First-principles data

PBEsol run on Ti₃AlC (Pm3̄m, cubic), point defect Ga_Al, 1-in-8 replacement finished: ΔE_sub = -0.24 eV
r2SCAN run on ScRu2CoGa4 (R-3m), (11-20) surface, 4.2 Å film finished: net magnetization = 0.23 μB per atom
HSE06 run on Sr₂Pd₄Ga₃Al (P4̄m2, tetragonal) finished: density of states within about 0.4 eV of the Fermi energy = 0.433 states/eV per atom
HSE06 run on LiCuAg2Cl4 (I-42m) finished: ΔH_f = -0.94 eV atom⁻¹
TM run on Rh₄Pt₅Zn (P4/mmm, tetragonal) finished: density of states within about 0.2 eV of the Fermi energy = 1.480 states/eV per atom
SG4 run on Zr4SnS8 (R-3m), Ta substituting for Zr (site 1 of 2), 1 in 8 finished: density of states within about 0.4 eV of the Fermi energy = 0.412 states/eV per atom
r²SCAN+rVV10 run on Ni3ZnC (Pm-3m), Li substituting for Zn, 1 in 8 finished: ΔE_sub = -0.27 eV
DD-PBE0 run on MgO₈Cl₂ (P2₁/c, monoclinic), point defect N_O (site 4 of 4), 1-in-32 replacement finished: theoretical occupied-unoccupied gap = 5.742 eV, net μ_spin per cell = 1 μB, maximum atom-resolved spin moment = 0.544 μB
mBEEF run on monoclinic HfO₂, (100)-oriented surface, 5.0 Å slab finished: theoretical direct band gap = 4.194 eV [measured: bulk HfO2 (monoclinic, P21/c): smallest direct gap = 5.61 eV (powder, 300 K, diffuse reflectance)]
PBEsol run on tetragonal Cu₂CdGeSe₄, (100)-oriented surface, 14.3 Å slab finished: surface energy γ = 0.69 J/m²
PET-OMat-S (machine-learned potential) run on Mg7In2Ga2 (C2/m), (100) surface, 3.4 Å film finished: surface energy γ = 0.67 J/m²
r2SCAN run on CoPt₂ (Cmcm, orthorhombic), (001)-oriented surface, 7.6 Å slab finished: WF = 5.22 eV